First-principles data

HfZrN2 (space group C2/m), (010) in-plane biaxial strain of +2.4% by MACE-MPA-0 (machine-learned potential) -> atomic volume 12.3 Å^3/atom
NiAg (space group R-3m) by DFT-LDA -> atomic volume 13.1 Å^3/atom
GaAlSe3 (space group C2/m), +1% biaxial strain in the (001) plane by GGA-PBE -> atomic volume 23.4 Å^3/atom
HfSn3S8 (space group C2/m) by PBE+D3(BJ) -> atomic volume 22.4 Å^3/atom
W3MoSe4Te4 (space group Cm), (100) in-plane biaxial strain of +0.8% by PBE+D3(BJ) -> atomic volume 22.2 Å^3/atom
YSc2InN4 (space group Pmm2), (001) in-plane biaxial strain of -2% by GGA-PBEsol -> atomic volume 12.0 Å^3/atom
Ta2NbN3 (space group P-6) by GGA-PBEsol -> atomic volume 11.2 Å^3/atom
ZrMoS4 (space group P-6m2) by DFT-LDA -> atomic volume 18.8 Å^3/atom
Ga3AlP2As2 (space group Pm), (001) in-plane biaxial strain of -0.8% by PET-OMAD-S+D3(BJ) (machine-learned potential) -> atomic volume 20.6 Å^3/atom
Ga3AlAs4 (space group Pm), (001) in-plane biaxial strain of +2% by PET-OMAD-S (machine-learned potential) -> atomic volume 23.5 Å^3/atom
sodium tantalate (NaTaO3) (space group R3c) by GGA-PBEsol -> atomic volume 11.9 Å^3/atom [measured: NaTaO3 (Pnma): volume 12.54 Å³/atom (diffraction)]
TiCo6Ge3Si3 (space group P3m1), (0001) in-plane biaxial strain of -1% by GGA-PBEsol -> atomic volume 11.8 Å^3/atom